Calculated properties

SrIn2S4 [I422] / r²SCAN / lowest optical phonon at the zone centre (negative if imaginary) 50.72 cm⁻¹ / mean electronic relative permittivity 5.082 / long-wavelength refractive index (mean over directions) 2.254 / birefringence (extraordinary less ordinary index) 0.277
PbZnSSe [P3m1] / r²SCAN (remark: without LO-TO splitting) / highest zone-center phonon 315 cm-1
Zr2TaNbGe2 (zirconium tantalum niobium germanide) [P-4m2] / PBEsol / lowest optical phonon at the zone centre (negative if imaginary) 116.3 cm⁻¹ / resistivity from phonons at 300 K (in the basal plane) 14.59 μΩ cm / resistivity from phonons at 300 K (along c) 39.83 μΩ cm / electron-phonon coupling constant λ 0.242 / electrons' mean free path at 300 K 10.72 nm
Ba2CuO2F [R-3m], +2% biaxial strain in the (0001) plane, other dimensions held / r²SCAN / calculated band gap 2.48 eV
HfRhNiCu intermetallic [Pmmm], +0.8% biaxial strain in the (001) plane / r²SCAN / calculated band gap 0.00 eV
potassium metaarsenate [R-3] / GW (G0W0@r2SCAN) / calculated smallest direct gap 6.173 eV
BaCu2Sn intermetallic [R-3m] / r²SCAN / resistivity times mean free path, ρλ (along c) 45.60 10⁻¹⁶ Ω m²
ordered LaCl1.5I1.5 [P-6] / PET-MAD-S 1.6 (machine-learned potential) / elastic constant C44 20.96 GPa / Poisson's ratio (Hill average) 0.281 / longitudinal speed of sound in a polycrystal 3.275 km/s / transverse speed of sound in a polycrystal 1.808 km/s / elastic Debye temperature 188.3 K
CaGa2SiN4 [I-42m] / PBEsol / hole mass (harmonic mean over directions) 1.016 m_e / shear modulus (Hill average) 69.57 GPa / Young's modulus (Hill average) 181.1 GPa / elastic constant C11 311.9 GPa / elastic constant C12 112.8 GPa
θ-manganese mononitride, +0.8% biaxial strain in the (001) plane / PBEsol / density of states within about 0.4 eV of the Fermi level 0.517 states/eV per atom / highest zone-centre vibration of the computed cell 527.0 cm⁻¹ / largest spin moment on one atom 2.795 μB / energy relative to the unstrained cell 1.797 meV/atom / mean in-plane stress, positive in tension 3.935 GPa [measured: unstrained MnN (theta-MnN, tetragonally distorted NaCl type, I4/mmm): ordered moment 3.3 μB (for Mn, 300 K, neutron powder diffraction)]
epsilon-Bi2O3 [Pccn], -1.5% biaxial strain in the (100) plane / HSE06 / calculated band gap 3.09 eV [measured: unstrained Bi2O3 (tetragonal): band gap 2.78 eV]
Zr4CN2O [P2/m] / TM (remark: doubtful: it includes the strain energy of another functional's geometry) / formation energy -1.90 eV/atom
CsRb2Ir3S6 (cesium rubidium iridium sulfide) [Cm], +2% biaxial strain in the (001) plane / PET-MAD-S 1.6+D3(BJ) (machine-learned potential) (remark: without LO-TO splitting) / highest zone-center phonon 337 cm-1
KRhF6 (potassium rhodium fluoride) [R-3] / r²SCAN / formation energy -2.06 eV/atom
W4Ru3 intermetallic [R3m] / r²SCAN / calculated band gap 0.00 eV
BaPdO3 [P63mc] / PBEsol / volume 14.8 Å³/atom
LaCoNiAs2 (lanthanum cobalt nickel arsenide) [I-4m2], -1% uniaxial strain along [001] / HSE06 / density of states within about 0.2 eV of the Fermi level 0.360 states/eV per atom / spin polarisation near the Fermi level 1.31 % / largest spin moment on one atom 1.865 μB
BeAg2PbO4 (beryllium silver lead oxide) [I-4] / HSE06 (remark: doubtful) / calculated smallest direct gap 0.813 eV
Mg2AuCu [P4/mmm], on the lattice of Mg2AuAg / r²SCAN / mean distance to the nearest neighbour 2.844 Å / mean distance from the Cu site to its 8 nearest neighbours 2.844 Å
Ba2HfS2Se2 [I4/mmm] / DD-r2SCANH / calculated band gap 1.80 eV
BeHgCdTe3 (beryllium mercury cadmium telluride) [Imm2] / MACE-MPA-0 (machine-learned potential) / lowest optical phonon at the zone centre (negative if imaginary) 26.81 cm⁻¹
Ba2SrTi3O9 (barium strontium titanium oxide) [P3m1] / PBEsol / lowest optical phonon at the zone centre (negative if imaginary) 98.25 cm⁻¹ / mean electronic relative permittivity 6.090 / mean lattice thermal conductivity at 300 K 4.085 W/(m K) / lattice thermal conductivity across the c axis at 300 K 4.131 W/(m K) / lattice thermal conductivity along the c axis at 300 K 3.995 W/(m K) / mean lattice thermal conductivity at 300 K with a single isotope of each element 4.094 W/(m K)
Na2Hf2O5 (sodium hafnium oxide) [C2/m] / PBEsol / electron effective mass 0.52 m_e
barium nickelate [P63mc] / LDA (remark: doubtful) / formation energy -2.13 eV/atom